Calculated properties

Nb2O5 (P2_1/m) / PBE / calculated E_gap 2.69 eV [observed: Nb2O5 (amorphous): band gap 3.4 eV]
wurtzite AlP (P63mc) / PBE / calculated E_gap 1.96 eV [observed: AlP (F-43m): band gap 2.45 eV (300 K, indirect absorption edge)]
SiGe3 (P-4m2), +1.2% isotropic strain within the (001) plane / HSE06 / calculated E_gap 0.78 eV
W2SSe3 (P2/m), +1% isotropic strain within the (001) plane / TASK / calculated E_gap 1.10 eV
Ti3MoS2Se6 (P3m1) / PBEsol / calculated E_gap 0.00 eV
In2PAs (P-4m2) / GW (G0W0 from PBE) / calculated E_gap 0.64 eV
Ba2SbF (P4/mmm) / PBE / calculated E_gap 0.00 eV
SnSSe (Cm), +0.8% isotropic strain within the (001) plane / HSE06@PBE / calculated E_gap 1.37 eV [observed: SnSSe (alloy, P-3m1): band gap 1.59 eV (nanostructure, diffuse reflectance)]
wurtzite CdS, +0.75% isotropic strain within the (0001) plane / PBE+D3(BJ) / calculated E_gap 1.05 eV [observed: unstrained CdS (P63mc): band gap 2.42 eV]
GeSiO4 (F-43m) / r2SCAN / calculated E_gap 5.12 eV
Ga3AlB2N6 (Cm), at a pressure of 2.5 GPa / r2SCAN / calculated E_gap 2.13 eV
LuTaO4 (P2/c) / PBE / calculated E_gap 4.34 eV
ZrTiO4 (P-4m2) / HSE06 / calculated E_gap 3.84 eV [observed: ZrTiO4 (alloy, Pbcn): band gap 3.65 eV (diffuse reflectance at room temperature)]
PbSnSSe (P2/m) / HSE03 / calculated E_gap 0.00 eV
Mo2SSe2Te (P3m1) / LDA / calculated E_gap 0.39 eV
LiAgAsCl (Pmmn) / PBE+D4 / calculated E_gap 0.00 eV
Cu2NiSe3 (P-6m2), at a pressure of 3 GPa / r2SCAN / calculated E_gap 0.00 eV
Cu4InGa3O8 (P-3m1), [11-20], [0001] shear strain component = +1.5% / PBEsol / calculated E_gap 0.57 eV
NiInSn2 (P-6m2), using the AuInSn2 cell parameters / r2SCAN / calculated E_gap 0.00 eV
HfGe3O8 (Immm), using the HfTi3O8 cell parameters / r2SCAN / calculated E_gap 1.70 eV
Y6ScInN8 (P2/m), +0.5% isotropic strain within the (001) plane / PBE / calculated E_gap 0.52 eV
14H-SiC (P3m1) / r2SCAN / calculated E_gap 2.19 eV [observed: SiC (phase not stated): band gap 2.3 eV (298 K, one of two polymorphs)]
Cu2Cd3Sn3O8 (C2) / LDA / calculated E_gap 0.38 eV
cubic PdSe2, +1.2% [001] uniaxial strain / rev-vdW-DF2 / calculated E_gap 0.00 eV [observed: PdSe2 (orthorhombic, Pbca): band gap 0.4 eV (polycrystal, thermal gap, p-type)]